Calculated properties

Q: What does DFT (PBEsol) give for a (100)-oriented film of ordered Sc0.2In0.8N (about 7 Å thick ({310} on the underlying cubic axes), with Y for the outermost In)?
A: The ionisation energy is 3.43 eV.

Task: estimate the DFT (PBEsol) result for rhombohedral Al1 Mg1 Y4 Zn2 [R-3m].
Answer: volume 23.2 Å³/atom

Task: estimate the r2SCAN meta-GGA result for copper on the silver site (Cu_Ag) in orthorhombic Ag2 Ca1 In5 [Immm] (1 in 6).
Answer: a-axis length 4.340 angstrom, b-axis lattice constant 8.206 angstrom, c 10.81 angstrom, mean dopant–neighbour distance over the 9 closest atoms 2.919 angstrom and relative variation of the volume per atom -1.506 %

Q: What does WC give for a neutral missing nickel atom (V_Ni) (site 5 of 5) in monoclinic Fe3 Ni8 Pt1 [P2/m] (24-atom cell)?
A: The DOS within ~0.4 eV of EF is 0.836 states/eV per atom, the spin polarization near the Fermi level is -55.47 %, the total magnetic moment per cell is 28.2 μ_B and the largest local spin magnetic moment μ_spin is 2.954 μ_B.

When undoped CaMoO4 (tetragonal scheelite, I41/a) is measured, the band gap is 4.5 eV (single crystal, optical absorption).
Task: estimate the TASK result for iridium on the calcium site (Ir_Ca) in scheelite-type CaMoO4 [I41/a] (1 in 8).
Answer: calculated maximum bandgap in the neighbourhood of the Fermi energy 1.339 eV and calculated energy of the lowest unoccupied state relative to the highest occupied state 1.339 eV

Task: estimate the DFT (PBEsol) result for monoclinic ordered PdNiSn0.75Ge0.25 [Cm].
Answer: longitudinal wave speed cL in a polycrystal 4.592 km s⁻¹, isotropic aggregate VS 2.098 km s⁻¹ and Debye temperature (elastic) 286.4 K

Task: estimate the DFT (PBEsol) result for the (10-10) surface of Rh2NiZn3 [P-3m1] (3.6 Å film).
Answer: surface energy per unit area 2.14 J m-2

Q: What does HSE12s give for hydrogen on the oxygen site (H_O) (site 2 of 4) in orthorhombic ordered Sr0.5Ca0.5RuO3 [Amm2] (1 in 18)?
A: The DOS within ~0.4 eV of EF is 0.250 states/eV per atom.

Task: estimate the HLE17 result for a neutral ruthenium-on-palladium antisite defect (Ru_Pd) in orthorhombic Al1 Ga1 Pd1 Ru1 [Pmmm] (32-atom cell).
Answer: DOS within ~0.4 eV of EF 0.238 states/eV per atom

Q: What does r2SCAN meta-GGA give for the trigonal Ag1 Rh2 Sr6 (10-10) surface [P-31m] (12.7 Å film)?
A: The surface energy per unit area is 0.59 J m-2.

Task: estimate the r2SCAN+D3(BJ)+SOC result for the tetragonal Ce1 Cu2 Si2 (100) surface [I4/mmm] (4.0 Å film).
Answer: DOS within ~0.2 eV of EF 2.147 states/eV per atom

Task: estimate the rev-vdW-DF2 result for the tetragonal As1 Te3 Y4 (100) surface [I4/mmm] (9.0 Å film).
Answer: vacuum work function 3.18 eV

Q: What does HSE06 hybrid DFT give for rhombohedral Ga1 Ni1 O6 Si2 [R3]?
A: The calculated band gap is 0.00 eV.

Task: estimate the r2SCAN+SOC result for the rhombohedral Cu2 Ir3 (10-11) surface [R-3m] (4.6 Å film) (remark: doubtful: the cells may differ in a second way, such as a distortion that only some of them made, so their differences needn't come from the stated change).
Answer: vacuum work function 5.11 eV

Task: estimate the r2SCAN meta-GGA result for a neutral missing tungsten atom (V_W) in rhombohedral C4 W1 Zr3 [R-3m] (32-atom cell).
Answer: mean outward displacement of first-shell atoms from the defect site 0.095 angstrom and displacement d_max of the most displaced host atom 0.105 angstrom

Task: estimate the DFT (PBEsol) result for the (100) surface of PdFeOTe [P4/nmm] (7.7 Å film).
Answer: mean NN distance 2.198 angstrom, film thickness t from the outermost nuclear positions 6.994 angstrom and smallest interatomic separation 1.925 angstrom

Task: estimate the HISS result for the tetragonal Ca4 Se5 Y1 (110) surface [I4/mmm] (11.6 Å film).
Answer: vacuum work function 2.05 eV

Q: What does r2SCAN+rVV10 give for a neutral missing oxygen atom (V_O) (2-fold site) in tetragonal ordered Ba0.5Ca0.5TaO3 [P4/mmm] (30-atom cell, from the pure elements) (remark: doubtful: a label or description may not fit the structure that was computed)?
A: The defect formation enthalpy ΔHf is 5.44 eV.

Task: estimate the DFT (PBEsol) result for monoclinic ordered Hf0.5Zr1.5TaN3 [Cm].
Answer: DOS within ~0.4 eV of EF 0.336 states/eV per atom

Task: estimate the r2SCAN+D3(BJ)-ATM result for trigonal Cu1 Hf1 Zn1 [P31m].
Answer: DOS within ~0.4 eV of EF 0.555 states/eV per atom

Q: What does r2SCAN+D4 give for Bi2S2Se [R-3m]?
A: The hole effective mass (harmonic mean over directions) is 0.853 m_0.

Q: What does r2SCAN meta-GGA give for a neutral missing tellurium atom (V_Te) (site 4 of 4) in rhombohedral Cd1 Se3 Te4 Zn6 [R3m] (42-atom cell, from the pure elements)?
A: The defect formation enthalpy ΔHf is 3.37 eV.

Q: What does DFT (PBEsol) give for rhombohedral As1 In7 P6 [R3m]?
A: The shear modulus (VRH average) is 31.40 GPa, the Young's modulus E in the Hill approximation is 81.14 GPa, the elastic tensor component C11 is 113.8 GPa and the elastic tensor component C12 is 44.08 GPa.

Q: What does r2SCAN+D3(BJ) give for a nanosheet of monoclinic ordered Sn0.5Ge0.5S0.75Se1.25 [Pm] (1 layer)?
A: The enthalpy of formation is -0.28 eV atom⁻¹.

Task: estimate the vdW-DF2 result for silver on the indium site (Ag_In) in orthorhombic Co2 In1 Y1 [Pmma] (1 in 8) (remark: doubtful).
Answer: total magnetic moment per cell 18.67 μ_B

Q: What does r2SCAN+rVV10 give for a nanosheet of tetragonal Cr1 O5 P1 [P4/n] (2 layers)?
A: The mean NN distance is 1.533 angstrom, the thickness t measured between outermost atomic centres is 10.30 angstrom and the mean interlayer d-spacing is 4.531 angstrom.

Q: What does HSE06 hybrid DFT give for orthorhombic Al1 As1 Ga2 P2 [Fmmm]?
A: The DOS within ~0.4 eV of EF is 0.356 states/eV per atom.

Q: What does HISS give for the perovskite GdCrO3 (001) surface (10.5 Å film) (remark: not the ground state)?
A: The ionisation energy is 6.58 eV.

Task: estimate the PBEsol+D3(BJ) result for monoclinic Mg2 O3 Zn1 [P2/m] (remark: doubtful: it includes the strain energy of another functional's geometry).
Answer: enthalpy of formation -2.39 eV atom⁻¹

Task: estimate the DFT-LDA result for monoclinic Si3 Te4 [C2/m] (remark: doubtful: it includes the strain energy of another functional's geometry).
Answer: enthalpy of formation 0.09 eV atom⁻¹

Task: estimate the DFT (PBEsol) result for the (11-20) surface of RbScHgBr6 [P312] (10.6 Å film).
Answer: calculated band gap 2.06 eV

Task: estimate the DFT (PBEsol) result for a neutral missing barium atom (V_Ba) in tetragonal Ba1 C2 Fe2 [I4/mmm] (25-atom cell).
Answer: mean outward displacement of first-shell atoms from the defect site -0.034 angstrom and displacement d_max of the most displaced host atom 0.313 angstrom